Calculated properties

tetragonal IrGd3Te2 (I4/mmm) by r2SCAN+rVV10 -> mean atomic volume 28.1 Å³ per atom
hexagonal ordered MoTe1.5Se0.5 (P-6m2) by r2SCAN+rVV10 -> mean atomic volume 24.3 Å³ per atom
tetragonal PbCu3TaHf3 (I4/mmm) by r²SCAN -> mean atomic volume 18.7 Å³ per atom
cubic CuPt (Fd-3m) by r²SCAN -> mean atomic volume 13.7 Å³ per atom
monoclinic WZr2Sc5N8 (C2/m) by GGA-PBEsol -> mean atomic volume 11.0 Å³ per atom
HgMnTeO6 (P321) by r2SCAN+U -> mean atomic volume 11.9 Å³ per atom
hexagonal AlRhMg2 (P6_3/mmc) by r²SCAN -> mean atomic volume 17.4 Å³ per atom
orthorhombic HfO2 (Pbca) by r²SCAN -> mean atomic volume 13.1 Å³ per atom; vs experimental value: volume 11.04 Å³/atom (diffraction)
tetragonal PdMo2 (I4/mmm), no spin by r²SCAN -> mean atomic volume 15.4 Å³ per atom
hexagonal Pb3Zr5O (P6_3/mcm) by r²SCAN -> mean atomic volume 20.5 Å³ per atom
tetragonal SnHfY (P4/nmm) by r²SCAN -> mean atomic volume 25.8 Å³ per atom
AlSn2NbO6 (R3) by r2SCANh -> mean atomic volume 16.1 Å³ per atom
orthorhombic MgScGeAs (Cmcm) by r²SCAN -> mean atomic volume 20.9 Å³ per atom
monoclinic BeGe2Si28N40 (Pm) by r²SCAN -> mean atomic volume 10.4 Å³ per atom
cubic GaLi3N2 (Ia-3) by r²SCAN -> mean atomic volume 9.2 Å³ per atom; vs experimental value: volume 9.20 Å³/atom (diffraction)
cubic SnI4 (Pa-3) by HSE06+D3 -> mean atomic volume 42.4 Å³ per atom; vs experimental value: volume 46.07 Å³/atom (diffraction)